{"compound": "ordered Sn0.5Ge0.5Se", "space_group": "#26", "system": "two-dimensional crystal, 2-layer slab", "method": "PBE0@PBE", "calculated minimum direct band gap [eV]": 2.136}
{"compound": "ordered Ge0.5Sn0.5O2(001) surface", "space_group": "#14", "system": "5.1 Å thick layer", "method": "r2SCAN", "calculated minimum direct band gap [eV]": 1.609}
{"compound": "Bi", "system": "slab model of the (11-20) surface, ca. 12 Å thick, outermost bismuth exchanged for antimony", "method": "HSEsol", "remark": "doubtful: the gap is so narrow that the bands may be crossed or inverted", "calculated minimum direct band gap [eV]": 0.019}
{"compound": "AlIn2N3(010) surface", "space_group": "#44", "system": "15.2 Å thick layer", "method": "revTPSS", "calculated minimum direct band gap [eV]": 0.635}
{"compound": "WMoS4", "space_group": "Cm", "method": "LDA", "calculated minimum direct band gap [eV]": 1.544, "experimental value": "WMoS4 (alloy, P63/mmc): smallest direct gap = 1.92 eV (80 K, reflectance)"}
{"compound": "ordered Sc0.5Ga0.5N(11-20) surface", "space_group": "#166", "system": "9.3 Å thick layer", "method": "LDA", "calculated minimum direct band gap [eV]": 1.213}
{"compound": "ordered PbS0.5Se0.5(100) surface", "space_group": "#129", "system": "6.4 Å thick layer", "method": "GLLB-SC", "calculated minimum direct band gap [eV]": 1.696, "experimental value": "bulk PbS0.5Se0.5 (alloy, Fm-3m): band gap = 0.33 eV (300 K)"}
{"compound": "hexagonal Li3Sb", "space_group": "P63/mmc", "system": "(0001) surface, 16.7 Å film", "method": "PBE0@PBE", "calculated minimum direct band gap [eV]": 2.708, "experimental value": "Li3Sb (Fm-3m): smallest direct gap = 3.1 eV (film, optical)"}
{"compound": "Zn2HgCdS4(11-20) surface", "space_group": "#156", "system": "6.0 Å thick layer", "method": "vdW-DF-cx", "calculated minimum direct band gap [eV]": 2.163}
{"compound": "theta-Al2O3(100) surface", "space_group": "#12", "system": "5.7 Å thick layer", "method": "HSE06@PBE", "calculated minimum direct band gap [eV]": 6.290, "experimental value": "bulk Al2O3 (α, R-3c): band gap = 8.8 eV (direct)"}
{"compound": "monoclinic GaInO3", "method": "HSE06", "calculated minimum direct band gap [eV]": 3.512, "experimental value": "band gap = 3.3 eV (β-Ga2O3 type, approximate)"}
{"compound": "AlIn2P3", "space_group": "#156", "method": "HSE06", "calculated minimum direct band gap [eV]": 1.917}
{"compound": "ordered InSe0.5S0.5", "space_group": "#160", "method": "HSE06@PBE", "calculated minimum direct band gap [eV]": 0.938}
{"compound": "BN", "space_group": "#42", "method": "LDA (VWN)", "calculated minimum direct band gap [eV]": 4.363, "experimental value": "BN (hexagonal (h-BN), P63/mmc): smallest direct gap = 6.4 eV (film, 300 K, photocurrent spectroscopy)"}
{"compound": "BiSbSe2Te", "space_group": "#10", "system": "two-dimensional crystal, 2-layer slab", "method": "HSE06@PBE", "calculated minimum direct band gap [eV]": 0.933, "experimental value": "bulk BiSbSe2Te (tetradymite solid solution, R-3m): band gap = 0.3 eV (77 K, scanning tunneling spectroscopy)"}
{"compound": "SnSe2(001) surface", "space_group": "#227", "system": "5.5 Å thick layer", "method": "PBEsol+D3(BJ)", "calculated minimum direct band gap [eV]": 0.756, "experimental value": "SnSe2 (phase not stated): smallest direct gap = 1.97 eV (single crystal, 77 K, allowed direct transitions, n-type, optical absorption)"}
{"compound": "Sn2F3I(110) surface", "space_group": "#63", "system": "4.1 Å thick layer", "method": "HSE06@PBE", "calculated minimum direct band gap [eV]": 3.721}
{"compound": "cristobalite-type BAsO4", "space_group": "#82", "method": "PBE", "calculated minimum direct band gap [eV]": 4.912}
{"compound": "InSb-I(110) surface", "system": "11.5 Å thick layer", "method": "PBEsol", "calculated minimum direct band gap [eV]": 0.597, "experimental value": "bulk InSb (cubic, F-43m): band gap = 0.18 eV (300 K)"}
{"compound": "ordered ZnS0.5Se0.5(010) surface", "space_group": "#8", "system": "7.8 Å thick layer", "method": "PBE0@PBE", "calculated minimum direct band gap [eV]": 4.189}
{"compound": "NaCl", "system": "slab model of the (110) surface, ca. 8 Å thick, outermost sodium exchanged for silver", "method": "HSE06@PBE", "calculated minimum direct band gap [eV]": 3.999}
{"compound": "Li2Ag2Cl3Br", "space_group": "R3m", "method": "HSE06+D3(BJ)", "calculated minimum direct band gap [eV]": 3.985}
{"compound": "Zn3SeTe2", "space_group": "#44", "method": "HSE06@PBE", "calculated minimum direct band gap [eV]": 1.994}
{"compound": "tetragonal scheelite BiVO4", "space_group": "I41/a", "method": "HSE06", "calculated minimum direct band gap [eV]": 3.346}
{"compound": "ZrO2", "space_group": "Pca21", "system": "(100) surface, 8.0 Å film", "method": "PBEsol", "calculated minimum direct band gap [eV]": 3.701, "experimental value": "bulk ZrO2 (monoclinic, P21/c): smallest direct gap = 5.3 eV (electron energy loss spectroscopy)"}
{"compound": "ordered Sn0.5Si0.5O2", "space_group": "#82", "method": "PBE", "calculated minimum direct band gap [eV]": 3.615}
{"compound": "Bi2Te3", "space_group": "#166", "system": "two-dimensional crystal, 2-layer slab", "method": "r2SCAN+D3(BJ)", "calculated minimum direct band gap [eV]": 0.772, "experimental value": "bulk Bi2Te3 (R-3m): smallest direct gap = 0.18 eV"}
{"compound": "rock-salt ScN(001) surface", "system": "8.9 Å thick layer", "method": "PBE", "remark": "doubtful: the gap is so narrow that the bands may be crossed or inverted", "calculated minimum direct band gap [eV]": 0.044, "experimental value": "bulk ScN (rock-salt, Fm-3m): smallest direct gap = 2.1 eV"}
{"compound": "wurtzite CdS", "space_group": "P63mc", "system": "(11-20) surface, 4.2 Å film", "method": "PBE0@PBE", "calculated minimum direct band gap [eV]": 3.982, "experimental value": "bulk CdS (P63mc): band gap = 2.4 eV (295 K)"}
{"compound": "ordered GaP0.6As0.4", "space_group": "#160", "method": "revTPSS", "calculated minimum direct band gap [eV]": 1.204, "experimental value": "GaP0.6As0.4 (alloy, F-43m): smallest direct gap = 2.16 eV (polycrystal, 1e+17 carriers per cm³, 300 K, electroreflectance)"}
{"compound": "low cristobalite (SiO2)", "method": "HSE06", "calculated minimum direct band gap [eV]": 7.361, "experimental value": "SiO2 (P42/mnm): optical gap = 8.75 eV (single crystal, 290 K, optical absorption threshold)"}
{"compound": "Sn3PbO4", "space_group": "#38", "system": "two-dimensional crystal, 1 monolayer", "method": "HSE06@PBE", "calculated minimum direct band gap [eV]": 3.592}